DFT results

- VAl₂S₄ (space group #166): HSE06 hybrid DFT calculated least direct gap 1.90 eV
- La₅Si₃O₁₃ (space group #176): HSE06 hybrid DFT calculated least direct gap 0.84 eV
- mcconnellite (cuprous chromite): HSE06 hybrid DFT calculated least direct gap 3.51 eV; vs measured: smallest direct gap = 3.24 eV (powder, 295 K, diffuse reflectance)
- Ti₂CdCaO₆ (space group #11): r²SCANh calculated least direct gap 3.54 eV, calculated band gap with spin-orbit coupling 3.53 eV, density 5.21 g/cm³, energy above competing phases 10 meV/atom